1. In4Te3 [Pnnm], using the r2SCAN-rVV10 relaxed structure: CAM-B3LYP calculated lowest direct bandgap 2.52 eV; vs experiment: band gap = 0.46 eV
2. BaNd2ZnO5 [I4/mcm]: PBE0 (remark: 4f levels left out) calculated lowest direct bandgap 5.48 eV
3. Co2SiO4 [Pnma]: PBE0 calculated lowest direct bandgap 4.99 eV
4. AgIO3 [Pca21]: DFT-PBE calculated lowest direct bandgap 2.32 eV; vs experiment: band gap = 3.4 eV (approximate value)
5. La4InSbS9 [P41212], structure relaxed at the r²SCAN level: LC-ωPBE calculated lowest direct bandgap 8.05 eV; vs experiment: optical gap = 2.07 eV
6. calcite-type GaBO3, structure relaxed at the r²SCAN level: DFT-HSE06 calculated lowest direct bandgap 6.26 eV
7. Bi2Ge3O9 [P63/m]: DFT-PBE calculated lowest direct bandgap 3.04 eV
8. K2O2 [Cmce]: PBE0 calculated lowest direct bandgap 4.86 eV